With SCAN, we obtain for HfTa₆Nb₂ (P3̄m1, No. 164) a density of states within about 0.2 eV of the Fermi level of 1.304 states/eV per atom.
With DFT (PBEsol), we obtain for Ti₃MoAlCo (Amm2, No. 38) a density of states within about 0.4 eV of the Fermi level of 0.798 states/eV per atom, a spin polarisation near the Fermi level of 3.82 % and a largest spin moment on one atom of 0.462 μB.
Calculations on lanthanum zirconate (C2/m, No. 12) (ε_biax = -1.5% in the (001) plane) with DFT (PBEsol) yield a volume of 18 Å³/atom. As measured, unstrained La2Zr2O7 (Fd-3m) has a volume of 14.35 Å³/atom (diffraction).
With r2SCAN meta-GGA, we obtain for MgZn₅S₄Se₂ (P3m1, No. 156) an electron effective mass of 0.19 m_e.
With PET-MAD-S 1.6 (machine-learned potential), we obtain for ordered Ba₀.₅Ca₀.₅Mg₂As₂ (Cmme, No. 67) a lowest optical phonon at the zone centre (negative if imaginary) of -55.28 cm⁻¹.
With r2SCAN meta-GGA, we obtain for NaCuI₆ (P1̄, No. 2) (with the lattice vectors of NaAuI₆) a bulk modulus of 5 GPa.
Calculations on C₆H₃I₃ (P2₁2₁2₁, No. 19) (P = 3 GPa) with r²SCAN+D3(BJ) yield a lowest optical phonon at the zone centre (negative if imaginary) of 30.42 cm⁻¹.
Calculations on In₆C₃N₂ (R3̄m, No. 166) with r2SCAN meta-GGA yield a density of states within about 0.4 eV of the Fermi level of 0.097 states/eV per atom, a shear modulus (Hill average) of 52.61 GPa, a Young's modulus (Hill average) of 136.7 GPa, an elastic constant C11 of 196.6 GPa, an elastic constant C12 of 99.42 GPa and an elastic constant C13 of 62.69 GPa.
Calculations on Fe₃GaN (Cmcm, No. 63) (ε_biax = +1% in the (001) plane) with r2SCAN meta-GGA yield a volume of 11 Å³/atom.
With DFT (PBEsol), we obtain for Gd₂Pd₆In (P3̄m1, No. 164) ([0001] axis strained uniaxially by -1.5%) a mean transverse strain of 0.545 %.
With r2SCAN meta-GGA, we obtain for In4Bi (Cmce) (remark: doubtful) a density of states within about 0.2 eV of the Fermi level of 0.426 states/eV per atom.
With PET-OMat-S (machine-learned potential), we obtain for WCrPd₆ (Pmm2, No. 25) an elastic Debye temperature of 325.6 K.